Simulation summary

| crystal | space group | case | theory | remark | calculated VBM–CBM gap [eV] | expt. |
|---|---|---|---|---|---|---|
| GdBiSe3 | Pnma | - | DFT-HSE06 | - | 2.04 | - |
| HgCu$_{2}$SiSe$_{3}$S | Cm, monoclinic | - | DFT-HSE06 | - | 1.11 | - |
| hexagonal HgMoN2 | P6_3/mmc, #194 | - | DFT-HSE06 | - | 0.00 | - |
| Mn5Co2 | R-3m | - | DFT-r2SCAN | - | 0.00 | - |
| Sn$_{2}$Au$_{7}$ | R$\bar{3}$m, rhombohedral | - | DFT-r2SCAN | - | 0.00 | - |
| SrNb6O16 | Amm2 | - | DFT-HSE06 | - | 3.14 | - |
| SrNi2P2 | I4/mmm | - | r²SCAN+rVV10 | - | 0.00 | SrNi2P2 (Immm): band gap 0 eV (a metal, no gap) |
| In$_{16}$Bi$_{4}$OTe$_{12}$ | Pm, monoclinic | ISPIN = 1 | r²SCAN+rVV10 | - | 0.00 | - |
| monoclinic tungsten(VI) oxide | P2$_{1}$/c, monoclinic | - | G0W0 with spin-orbit coupling | - | 3.05 | band gap 2.8 eV (approximate) |
| In$_{2}$Hf$_{6}$N | Fm$\bar{3}$m, cubic | - | DFT-r2SCAN | - | 0.00 | - |
| LiNdTi2O6 | Pmc21 | - | DFT-HSE06 | 4f levels left out | 4.72 | - |
| TiY$_{15}$Se$_{16}$S$_{16}$ | C2, monoclinic | - | DFT-r2SCAN | - | 0.00 | - |
| lithium aluminum selenide | Pna2$_{1}$, orthorhombic | - | DD-r²SCANH with spin-orbit coupling | - | 4.92 | band gap 3.6 eV (powder, optical band gap) |
| Sr2Al2O5 | Ima2 | - | DFT-HSE06 | - | 4.56 | - |
| LiBa$_{4}$CuO$_{10}$C$_{2}$ | I$\bar{4}$2m, tetragonal | - | DFT-r2SCAN | - | 1.43 | - |
| PtLa$_{2}$BaO$_{5}$ | P4/mbm, tetragonal | - | DFT-HSE06 | - | 3.68 | - |
| inverse spinel zinc orthostannate | Imma, orthorhombic | - | DD-r²SCANH with spin-orbit coupling | - | 3.87 | - |
| Hg$_{4}$CuAg$_{8}$Ge$_{3}$O$_{16}$ | P1, triclinic | - | DFT-HSE06 | - | 0.00 | - |
| Ga$_{15}$La$_{16}$SbO$_{48}$ | R$\bar{3}$, rhombohedral | - | DFT-HSE06 | - | 2.91 | - |
| zinc silicate | I$\bar{4}$2d, tetragonal | - | an optimally tuned hybrid with spin-orbit coupling | - | 6.21 | Zn2SiO4 (willemite, R-3): band gap 5.4 eV |
| Be$_{5}$Te$_{3}$Se$_{2}$ | I$\bar{4}$m2, tetragonal | - | DFT-r2SCAN | - | 2.33 | - |
| rhombohedral arsenic tritelluride | - | - | r²SCAN+D4 | - | 0.33 | As2Te3 (monoclinic, C2/m): band gap 1.0 eV (0 K) |
| Al$_{8}$Ag$_{16}$B$_{8}$TeS$_{31}$ | P1, triclinic | - | B3LYP | - | 3.13 | - |
| SmNaTe$_{2}$ | R$\bar{3}$m, rhombohedral | - | r²SCAN+rVV10 | 4f levels left out | 1.38 | - |